tetragonal Au9AlSn2 in P4/mmm, #123 by MACE-MPA-0 (machine-learned potential) (remark: without LO-TO splitting) -> top zone-centre optical mode 169 1/cm
tetragonal V2CrTi in P4/mmm, #123 by PET-OMat-S (machine-learned potential) (remark: without LO-TO splitting) -> top zone-centre optical mode 275 1/cm
tetragonal YRh2InGe in P4/nmm, #129 by SevenNet-0 (machine-learned potential) (remark: without LO-TO splitting) -> top zone-centre optical mode 275 1/cm
trigonal Y2Au4In3 in P-3m1, #164 by PET-OMat-S (machine-learned potential) (remark: without LO-TO splitting) -> top zone-centre optical mode 137 1/cm
tetragonal RhCo2Ru2Al5 in P4/mmm, #123 by MACE-MPA-0 (machine-learned potential) (remark: without LO-TO splitting) -> top zone-centre optical mode 350 1/cm
hexagonal LaGa2 in P6/mmm, #191, +1% [1-100] uniaxial strain by PET-OMat-S (machine-learned potential) (remark: without LO-TO splitting) -> top zone-centre optical mode 231 1/cm
NbCo3Si4 in R3 by PET-OMat-S (machine-learned potential) (remark: without LO-TO splitting) -> top zone-centre optical mode 425 1/cm
tetragonal LuPd5Al4 in P4/mmm, #123 by GGA-PBEsol (remark: without LO-TO splitting) -> top zone-centre optical mode 327 1/cm
hexagonal ZrNb2AlC2 in P6_3/mmc, #194 by PET-OMAD-S (machine-learned potential) (remark: without LO-TO splitting) -> top zone-centre optical mode 599 1/cm
SrTiH4 in R-3m, at 8 GPa by PET-MAD-S 1.6 (machine-learned potential) (remark: without LO-TO splitting) -> top zone-centre optical mode 1535 1/cm
tetragonal MgHg2Be2S5 in I-4m2, #119 by PET-OMat-S (machine-learned potential) (remark: without LO-TO splitting) -> top zone-centre optical mode 541 1/cm
tetragonal AlIrLi2 in I4/mmm, #139 by PET-OMat-S (machine-learned potential) (remark: without LO-TO splitting) -> top zone-centre optical mode 468 1/cm
monoclinic CuZnAlSe3 in Cm, #8 by SevenNet-l3i5 (machine-learned potential) (remark: without LO-TO splitting) -> top zone-centre optical mode 353 1/cm
InAl2P2Sb in Cm by GGA-PBEsol (remark: without LO-TO splitting) -> top zone-centre optical mode 432 1/cm
tetragonal Zn3FeS4 in I-42m, #121 by MACE-MPA-0 (machine-learned potential) (remark: without LO-TO splitting) -> top zone-centre optical mode 297 1/cm
rhombohedral Gd2Rh3Al in R-3m, #166 by r2SCAN meta-GGA (remark: without LO-TO splitting) -> top zone-centre optical mode 361 1/cm
monoclinic ZrNi3Ge2Si2 in Pm, #6 by GGA-PBEsol (remark: without LO-TO splitting) -> top zone-centre optical mode 403 1/cm
Cd4S3Te in Pm by PET-OMat-S (machine-learned potential) (remark: without LO-TO splitting) -> top zone-centre optical mode 267 1/cm
monoclinic ordered Sn0.2Ge0.8Se in C2/m, #12 by SevenNet-l3i5 (machine-learned potential) (remark: without LO-TO splitting) -> top zone-centre optical mode 160 1/cm
CBrN in I4mm by r2SCAN+D3(BJ) (remark: without LO-TO splitting) -> top zone-centre optical mode 2240 1/cm; vs experiment: CBrN (Pmmn): highest zone-centre phonon 2190 cm⁻¹ (polycrystal, 78 K, Raman)
tetragonal LaV2B2 in I4/mmm, #139 by PET-OMat-S (machine-learned potential) (remark: without LO-TO splitting) -> top zone-centre optical mode 475 1/cm
orthorhombic Ga3AlNP3 in Pmm2, #25 by PET-OMat-S (machine-learned potential) (remark: without LO-TO splitting) -> top zone-centre optical mode 486 1/cm
tetragonal Ba2AgAuTe2F2 in P-4m2, #115 by SevenNet-l3i5 (machine-learned potential) (remark: without LO-TO splitting) -> top zone-centre optical mode 218 1/cm
tetragonal NbIr3Al2 in P4/mmm, #123 by PET-MAD-S 1.6 (machine-learned potential) (remark: without LO-TO splitting) -> top zone-centre optical mode 406 1/cm